Simulation summary

## GaInN2 (Cm)
PBE results
density: 6.380 g/cm3
mean distance to the closest neighbouring atom: 2.024 angstrom
lattice constant a: 12.49 angstrom
unit-cell parameter b: 3.390 angstrom
length of lattice vector c: 5.911 angstrom
conventional unit cell angle β: 117.8 deg

## GdPt3 (Pm-3m)
PBE results
magnetic moment per atom: 1.76 μ_B/atom

## Al₃PAsSb (Cm)
PBE results
hole conductivity effective mass (directional harmonic mean): 0.370 m₀

## NbVC₂ (R3̄m)
r2SCAN results
density of states N(E) averaged over approximately EF ± 0.4 eV: 0.443 states/eV per atom

## Tl2BiSbS4 (C2/m), +1.5% shear strain between [100] and [010]
HSE06 results
calculated Eg: 0.41 eV

## SnHfCa₂O₆ (Amm2)
WC results
remark: doubtful: it includes the strain energy of another functional's geometry
formation enthalpy: -2.78 eV per atom

## VZr2N3 (I4/mmm), on the lattice of HfZr2N3
r2SCAN results
magnetic moment per atom: 0.41 μ_B/atom

## Zn2SeTe (R3m)
SCAN results
atomic volume: 25.3 Å3/atom

## Sb₂Te₂Se, 2D form, biaxial strain ε∥ = +4%
PBEsol results
mean distance to the closest neighbouring atom: 2.818 angstrom
z_max − z_min of the atomic positions: 6.340 angstrom
d_min(Se–first shell): 2.605 angstrom
longest Se bond length in the first coordination shell: 3.174 angstrom

## Mo₃WNbTa₃ (Cmm2), (001)-plane biaxial strain: +1%, cell clamped out of plane
r2SCAN+rVV10 results
calculated Eg: 0.00 eV

## cubic diamond (C), under biaxial strain of -2% in the (001) plane
GFN1-xTB (tight binding) results
me*: 0.36 m₀
lab value: unstrained C (diamond, Fd-3m): electron mass = 0.386 m_e (single crystal, conductivity, time-resolved cyclotron resonance)

## rutile (TiO₂), under biaxial strain of -1% in the (001) plane
r2SCAN results
lowest ω_opt(Γ) (< 0 if imaginary): 85.19 1/cm
average electronic part of the relative permittivity: 7.036
direction-averaged n(0): 2.652
lab value: unstrained TiO2 (rutile, P42/mnm): electronic permittivity = 7.33 (low temperature), refractive index = 2.76 (average)

## NbTaS₅ (Imma)
MACE-MPA-0 (machine-learned potential) results
atomic volume: 25.0 Å3/atom

## InTe (P63/mmc)
PBE+D3(BJ) results
shear modulus (VRH average): 13.58 GPa
VRH-averaged elastic modulus E: 34.26 GPa
elastic tensor component C11: 52.12 GPa
elastic tensor component C12: 16.87 GPa
elastic tensor component C13: 11.01 GPa

## MgNaSb (P4/nmm)
AM05 results
atomic volume: 27.4 Å3/atom
lab value: volume = 27.57 Å³/atom (diffraction)

## Ag3SnP7 (P21/m)
r2SCAN results
hole conductivity effective mass (directional harmonic mean): 0.573 m₀

## AlGa₂P₃ (C222), under biaxial strain of -1.5% in the (010) plane
PBE results
remark: doubtful
me*: 0.30 m₀

## TiZrPb₂O₆ (P4/mmm), cell parameters taken from Ba₂ZrTiO₆
MACE-MPA-0 (machine-learned potential) results
lowest ω_opt(Γ) (< 0 if imaginary): -297.5 1/cm

## Al₄AuMn (I422), uniaxial [001] strain of +1.5%
r2SCAN results
density of states N(E) averaged over approximately EF ± 0.2 eV: 0.362 states/eV per atom
spin polarization near the Fermi level: 9.27 %
maximum site-projected spin moment: 2.778 μ_B

## MoSeTe, sheet
PBEsol results
remark: doubtful
IP: 4.84 eV

## WNbS₃Te (P3m1), under biaxial strain of +1.5% in the (0001) plane
PBE+D3(BJ) results
out-of-plane strain normal to (0001): -1.241 %

## HfF₂I₂ (Cmmm), uniaxial [100] strain of -0.8%
SevenNet-l3i5+D3(BJ) (machine-learned potential) results
strain energy per atom: 0.961 meV atom⁻¹
σ (uniaxial, tension positive): -1.252 GPa

## Eu₂STe (P4/mmm), uniaxial [001] strain of +2%
HSE06 results
maximum site-projected spin moment: 6.723 μ_B

## GeInSbSe4, sheet
rSCAN results
remark: doubtful
IP: 5.58 eV